First-principles data

| formula | space group | case | functional | volume [Å^3/atom] | lab value |
|---|---|---|---|---|---|
| NaLiTa2S4 | P-3m1 | -1.5% biaxial strain in the (0001) plane | mBEEF | 16.0 | - |
| VW2 | C2/m | - | r2SCAN+rVV10 | 14.9 | - |
| bismuth sulfobromide (BiSBr) | P1̄ | - | HSE06+D3(BJ) | 26.4 | BiSBr (Pnma): volume 26.00 Å³/atom (diffraction) |
| Ti₆GeSi₂ | P6̄2m | - | PET-OMat-S (machine-learned potential) | 16.0 | - |
| TiCuGa₂ | P4/mmm | - | HSE06 hybrid DFT | 14.4 | - |
| sodium hydrogen sulfide (NaHS) | I4/m | - | r2SCAN-L | 16.6 | - |
| Mg₂Pb₄TeSSe₄ | C2/m | - | r2SCAN+rVV10 | 26.6 | - |
| orthorhombic barium indate | - | (001) biaxial strain, ε = +2% | GGA-PBEsol | 17.2 | unstrained Ba2In2O5 (Ima2): volume 16.97 Å³/atom (diffraction) |
| barium nickelate (BaNiO₃) | P6₃mc | +1.6% uniaxial deformation along [11̄00] | MACE-MPA-0 (machine-learned potential) | 13.8 | unstrained BaNiO3 (P63mc): volume 13.20 Å³/atom (diffraction) |
| Nb5Mo3 | P4/mmm | at 6 GPa | PET-OMat-S (machine-learned potential) | 16.8 | - |
| YNi₂GeAs | I4mm | - | vdW-DF3-opt1 | 15.7 | - |
| Ti₂HfSb | P4/mmm | - | DFT-LDA | 18.1 | - |
| Sc₂RhNi | P4/mmm | - | r2SCAN meta-GGA | 16.1 | - |
| Cs₂MgPbTe₄ | I4̄2m | - | TPSS | 41.0 | - |
| Zr₂TiS₂Se₄ | C2/m | - | optPBE-vdW | 24.5 | - |
| Ba₂ScO₃F | P4/nmm | - | HSEsol | 16.2 | - |